Pd7Se2 (P21/c): theory against experiment

Volume
- calculated, DFT-PBEsol: 15.31 Å³/atom
- calculated, DFT-r2SCAN: 15.81 Å³/atom
- calculated, SevenNet-0 (machine-learned potential): 16.25 Å³/atom
- calculated, DFT-PBE: 16.15 Å³/atom
- calculated, r2SCAN+rVV10: 15.57 Å³/atom
- calculated, PET-OMat-S (machine-learned potential): 16.09 Å³/atom
- measured: 15.45 Å³/atom (diffraction)
- measured: 15.46 Å³/atom (diffraction)